Ac3VO7 [P63]; r²SCAN; V/N: 16 Å³/atom
ordered Mg1.5Cd0.5RhCuSb2 [Pm]; r2SCAN+rVV10; theoretical density: 7.01 g/cm3; E_hull (compound itself excluded from the hull): 27 meV/atom; cohesive energy: 3.53 eV/atom; DOS at E_F: 0.39 per eV per atom
BaZnS2 [Pnma], P on S's site; r2SCAN, against HSE06's band edges; donor transition level below the conduction band minimum: 2.21 eV; acceptor transition level relative to the valence band maximum: 1.20 eV; deepest defect level measured from the nearest band edge: 1.20 eV
K6LiAl3Ge2O12 [P1]; derived from HSE06, and from the study of self-trapping (r2SCAN, with the carrier's self-interaction removed), with any spin-orbit correction; computed E_g (incl. any SOC shift) − STH level depth: 2.44 eV
LiCu4O8 [C2/m], (010) facet; r²SCAN; electron work function: 6.4 eV
ordered Li3Ba0.5Ca1.5PN4 [P21/c], (102) facet; r²SCAN (remark: may be polar); specific surface energy: 1.0 J/m2
Ba8CaAl12GeO24 [Pm-3m]; r²SCAN; computed direct band gap: 0.76 eV
Ta2WC3 [Pnma], (001) facet; r²SCAN; specific surface energy: 2.8 J/m2
ThAl4C4 [P-3m1]; HSE; computed direct band gap: 0.98 eV; computed energy gap including spin-orbit interaction: 0.34 eV
Y2Al2C3 [R-3m]; HSE; computed band-gap energy: 0.2 eV
CuScS2 [P-3m1], neutral S vacancy (V_S); r2SCAN+rVV10; net moment change per monovacancy (ΔM_vac): 0.00 μ_B
Cd6Te5S [P31m]; r2SCAN+rVV10; formation energy from the elements: -0.5 eV/atom
LaCuO3 [R-3c]; r2SCAN+U; formation energy from the elements: -2.3 eV/atom
Zr4C3O2 [R-3m], (0001) surface; r²SCAN; electron work function: 5.0 eV
Li7TaO6 [P-1]; r2SCAN+rVV10; formation energy from the elements: -2.4 eV/atom
KSc2AsS2 [P63/mmc], (10-10) facet; r2SCAN+rVV10; specific surface energy: 0.8 J/m2
TmCuO2 [P2/c]; r²SCAN; shear modulus G: 51 GPa; Young's modulus: 138 GPa
NaInTe2 [I-42d]; HSE06+D3; V/N: 35 Å³/atom [measured: NaInTe2 (I4/mcm): volume = 31.53 Å³/atom (diffraction)]
Pb2Zr9N8 [P-3m1]; r²SCAN; formation energy from the elements: -1.6 eV/atom
Ag4In3 [I4/mmm]; r²SCAN; V/N: 20 Å³/atom
Cs2HgSnS4 [P2/c]; r2SCAN+rVV10; area-weighted mean surface energy from the Wulff construction: 0.24 J/m2; largest {hkl} Wulff area fraction: 45 %; flatness of the equilibrium crystal shape: 1.14; particle elongation (Gibbs–Wulff construction): 2.56; Wulff shape sphericity Ψ: 0.82; energy of formation of a 5 nm nanocrystal: -0.821 eV/atom
arsenopyrite-type RuSbS, (010) facet; r²SCAN; VBM depth below vacuum: 4.8 eV
Ti2CF2 [R-3m]; r2SCAN+rVV10; net magnetic moment μ: 0.0 μB per atom
YScGe2 [Amm2]; r2SCAN+rVV10; mean E_vac for a set of vacancies: 1.82 eV